DFT results

* Mn$_3$Fe$_3$GaBi (P$\bar{6}$m2, hexagonal), under uniaxial strain of -2% in the [0001] direction: GGA-PBE density of states within about 0.2 eV of the Fermi energy 0.805 states/eV per atom, spin polarization around the Fermi energy 18.49 %, maximum atom-resolved spin moment 1.993 μB, elastic strain energy 3.286 meV atom⁻¹, uniaxial stress (tension positive) -4.356 GPa
* Co$_2$Ag$_3$Cu (P2/m, monoclinic): DFT-LDA density of states within about 0.2 eV of the Fermi energy 0.902 states/eV per atom, spin polarization around the Fermi energy -68.18 %, maximum atom-resolved spin moment 1.751 μB
* Mn$_3$Pd (P$\bar{6}$m2, hexagonal): r2SCAN meta-GGA (remark: doubtful) density of states within about 0.2 eV of the Fermi energy 0.973 states/eV per atom, avg. Fermi velocity v$_F$ 3.069 10⁵ m/s, spin polarization around the Fermi energy -39.96 %, maximum atom-resolved spin moment 3.019 μB
* Sr$_2$Mn$_2$O$_5$ (P4/mmm, tetragonal), input structure: Cmmm, No. 65: DFT-LDA (remark: not the ground state) density of states within about 0.2 eV of the Fermi energy 0.141 states/eV per atom, spin polarization around the Fermi energy 27.79 %, maximum atom-resolved spin moment 3.127 μB [experiment: Sr2Mn2O5 (Pbam): ordered moment = 3.44 μB (for Mn, at 20 K, by neutron diffraction, on a powder)]